Simulation summary

Zr4NbN5 (R-3m, No. 166) | MACE-MPA-0 (machine-learned potential) | volume: 12 Å³ per atom
ordered Hg0.25Zn0.75S (P3m1, No. 156), +1% biaxial strain parallel to (10-10) | DFT (PBEsol) | lattice constant c: 12.96 Å | density: 5.217 g/cm³ | mean distance to the nearest neighbour: 2.354 Å | shortest distance from Hg to its first shell of neighbours: 2.510 Å | longest distance from Hg to its first shell of neighbours: 2.518 Å | strain normal to the (10-10) plane: -0.947 %
HfMoS4 (P-6m2) | PBE+D3(BJ) | density: 5.811 g/cm³ | mean distance to the nearest neighbour: 2.474 Å | lattice constant a: 3.324 Å | lattice constant c: 12.03 Å | mean distance from the Hf site to its 6 nearest neighbours: 2.507 Å
WSeTe (P-3m1, No. 164) | PBE+D3(BJ) | calculated band gap: 0.5 eV
ordered BiTe0.5Se0.5 (P3m1, No. 156) | PBE+D3(BJ) | energy of formation: -0.3 eV per atom
YIn2GaO6 (R3, No. 146), lattice fixed to that of BiIn2GaO6 | PET-MAD-S 1.6 (machine-learned potential) | bulk modulus: 148 GPa
ordered GaP0.2As0.8 (R3m, No. 160), biaxially strained by +2% in the (0001) plane, cell otherwise fixed | DFT (PBE) | mean distance to the nearest neighbour: 2.480 Å | shortest distance from P to its first shell of neighbours: 2.401 Å | longest distance from P to its first shell of neighbours: 2.484 Å
Ga3AsSb2 (I-4m2, No. 119), +1.5% biaxial strain parallel to (001) | DFT (PBEsol) | strain normal to the (001) plane: -1.463 %
CsCuH2O2 (C2, No. 5) | DFT (r2SCAN) (remark: doubtful) | hole mass (harmonic mean over directions): 4.852 m_e
TiO2 (Pnma, No. 62) | DFT (LDA) | calculated smallest direct gap: 3.263 eV [lab value: TiO2 (anatase, I41/amd): smallest direct gap = 3.98 eV (experiment quoted from earlier work)]
CdCu5O6 (P3m1, No. 156) | DFT (PBE) | density: 5.847 g/cm³ | mean distance to the nearest neighbour: 1.974 Å | lattice constant a: 3.238 Å | lattice constant c: 16.45 Å | mean distance from the Cd site to its 4 nearest neighbours: 2.193 Å
ordered Sn0.5Ge0.5 (Imm2, No. 44), uniaxial strain ∥ [010]: +3.6% | DFT (r2SCAN) | volume: 29 Å³ per atom
ordered Ga0.875Al0.125P (P-4m2, No. 115), +1.2% biaxial strain parallel to (001) | DFT (PBEsol) | volume: 20 Å³ per atom
InAl2GaPAs3 (Pm, No. 6), biaxially strained by +1.5% in the (001) plane, cell otherwise fixed | DFT (PBE) | calculated band gap: 0.7 eV
Ta2Mo2SeTe7 (Pm, No. 6), +0.75% biaxial strain parallel to (001) | optB88-vdW | density of states within about 0.4 eV of the Fermi level: 0.467 states/eV per atom
ordered NbAs0.5P0.5 (Imm2, No. 44), +5.4% shear deformation between [100] and [010] | PET-OMAD-S (machine-learned potential) | energy relative to the unstrained cell: 23.41 meV/atom | shear stress: 8.509 GPa